First-principles data

| crystal | space group | lab value | method | remark | top zone-centre optical mode [cm^-1] |
|---|---|---|---|---|---|
| RbClO3 | R3m | - | PBE+D3 | without LO-TO splitting | 901 |
| chalcopyrite zinc germanium phosphide | I-42d, No. 122 | highest zone-centre phonon = 399 cm⁻¹ (optical phonon spectroscopy) | r2SCAN+D4 | without LO-TO splitting | 400 |
| EuPd2Si2 | I4/mmm, No. 139 | highest zone-centre phonon = 339 cm⁻¹ (tetragonal ThCr2Si2-type, single crystal, 300 K, Raman scattering) | revPBE | without LO-TO splitting | 341 |
| sodium chloride (NaCl) | - | NaCl (Fm-3m): highest zone-centre phonon = 164 cm⁻¹ (film, far-infrared transmission) | DFT-PBEsol | without LO-TO splitting | 166 |
| bismuth telluroiodide (BiTeI) | P3m1, No. 156 | highest zone-centre phonon = 150 cm⁻¹ (trigonal layered ambient-pressure phase, single crystal, polarised Raman spectroscopy) | r2SCANh | without LO-TO splitting | 153 |
| xenotime-type scandium phosphate | - | - | vdW-DF3-opt2 | without LO-TO splitting | 1049 |
| wittichenite (BiCu3S3) | - | BiCu3S3 (P212121): highest zone-centre phonon = 331 cm⁻¹ (film, Raman) | DFT-PBE | without LO-TO splitting | 327 |
| B1 sodium iodide | - | NaI (Fm-3m): highest zone-centre phonon = 115 cm⁻¹ (film, far-infrared transmission) | r2SCAN-L | without LO-TO splitting | 115 |
| chalcopyrite zinc tin phosphide | - | - | PET-OMat, harmonic, on a structure that the potential relaxed and DFT didn't | without LO-TO splitting | 342 |
| rhombohedral chromium tribromide | - | highest zone-centre phonon = 278 cm⁻¹ (rhombohedral BiI3 type, single crystal, Raman spectroscopy) | r2SCAN+D3 | D3 may have made this false; without LO-TO splitting | 305 |
| tetragonal potassium bifluoride | - | highest zone-centre phonon = 1450 cm⁻¹ (infrared absorption between 90 and 293 K) | r2SCAN, harmonic | without LO-TO splitting | 1366 |
| CsCl-type thallium bromide | Pm-3m, No. 221 | zone-centre TO phonon = 43 cm⁻¹ (infrared reflectivity oscillator fit) | r2SCAN+D3 | without LO-TO splitting | 41 |
| CdO | Fm-3m | highest zone-centre phonon = 262 cm⁻¹ (rocksalt, infrared measurements) | RPBE | without LO-TO splitting | 207 |
| diamond-cubic Ge | Fd-3m | highest zone-centre phonon = 300.7 cm⁻¹ (diamond, single crystal, 298 K, Raman scattering) | optB86b-vdW | without LO-TO splitting | 280 |
| CdI2-type zirconium diselenide | - | - | r2SCAN+rVV10, harmonic | without LO-TO splitting | 251 |
| B1 lithium bromide | - | LiBr (Fm-3m): highest zone-centre phonon = 171 cm⁻¹ (film, 295 K, far-infrared transmission minimum) | vdW-DF2 | without LO-TO splitting | 109 |
| Nd2Zr2O7 | Fd-3m | - | vdW-DF-cx | without LO-TO splitting | 751 |
| rock-salt AgBr | Fm-3m | highest zone-centre phonon = 85 cm⁻¹ (25 K, far-infrared reflection) | r2SCAN0 | without LO-TO splitting | 79 |
| rock-salt nickel oxide | - | highest zone-centre phonon = 399 cm⁻¹ (at room temperature, by infrared reflectivity, on a single crystal) | r2SCAN+D3 | D3 may have made this false; without LO-TO splitting | 391 |
| spinel zinc thiochromite | Fd-3m, No. 227 | - | B3LYP | without LO-TO splitting | 375 |
| Co3O4 | Fd-3m | highest zone-centre phonon = 691 cm⁻¹ (normal cubic spinel, Raman) | PBE0 | without LO-TO splitting | 742 |
| tellurobismuthite (bismuth telluride) | - | highest zone-centre phonon = 133 cm⁻¹ (rhombohedral, 300 K, Raman) | rev-vdW-DF2 | without LO-TO splitting | 137 |
| indium monotelluride (InTe) | Fm-3m, No. 225 | - | rVV10 | without LO-TO splitting | 75 |
| calcium oxide (CaO) | - | highest zone-centre phonon = 295 cm⁻¹ (infrared dielectric response) | r2SCAN+rVV10 | without LO-TO splitting | 292 |
| HgTe | F-43m | HgTe (zinc blende, F-43m): highest zone-centre phonon = 116 cm⁻¹ (film, 1.5 K, resonant Raman scattering) | revTPSS | without LO-TO splitting | 98 |
| wolframite-type magnesium tungstate | - | highest zone-centre phonon = 916.8 cm⁻¹ (wolframite, single crystal, Raman scattering) | AM05 | without LO-TO splitting | 904 |
| CaWO4 | I41/a | highest zone-centre phonon = 911 cm⁻¹ (room-temperature Raman scattering) | rVV10 | without LO-TO splitting | 879 |
| titanium nitride (TiN) | - | - | r2SCAN+D4 | without LO-TO splitting | 530 |
| HgCr2S4 | Fd-3m | - | SCAN | without LO-TO splitting | 385 |
| rutile tin dioxide | - | highest zone-centre phonon = 782 cm⁻¹ (rutile, single crystal, B2g, Raman active) | revPBE+D3 | without LO-TO splitting | 732 |
| Ba2YCu3O7 | Pmmm | - | DFT-PBE | without LO-TO splitting | 551 |
| ZrS3 | P21/m | highest zone-centre phonon = 527 cm⁻¹ (monoclinic ZrS3 type, Raman spectroscopy) | vdW-DF2 | without LO-TO splitting | 480 |